DFT-PBE run on Sn5Si7 (tin silicide) (Cm) finished: formation energy = 0.2 eV atom⁻¹
PET-OMAD-S (machine-learned potential) run on aluminum arsenide (AlAs), -1.5% equibiaxial strain in (110) finished: volume per atom = 22 A^3/atom; vs experimental value: unstrained AlAs (F-43m): volume = 22.67 Å³/atom (diffraction)
DFT-PBEsol run on In3AlP4 (P-4m2), on the lattice of Ga3AlP4 finished: mean NN distance = 2.341 Å, mean bond length between the In site and its 4 nearest neighbours = 2.395 Å
DFT-PBEsol run on TaVGe2Si2 (Cm) finished: formation energy = -0.4 eV atom⁻¹
DFT-PBEsol run on TaVO5 (tantalum vanadium oxide) (Pm) finished: formation energy = -2.6 eV atom⁻¹
HSE06@PBE run on willemite-II silicon nitride (I-43d), P = 15 GPa finished: calculated E_gap = 5.7 eV; vs experimental value: Si3N4 (amorphous) at ambient pressure: band gap = 5.0 eV (298 K)
GFN1-xTB (tight binding) run on 4H-SiC (P63mc), +3% uniaxial strain along [0001] finished: calculated E_gap = 2.3 eV; vs experimental value: unstrained SiC (4-layer polytype, P63mc): band gap = 3.27 eV (optical)
DFT-PBE run on SrZrTe6 (strontium zirconium telluride), two-dimensional (2D) nanosheet, isotropic in-plane strain of +1.2% (remark: doubtful) finished: workfunction = 3.8 eV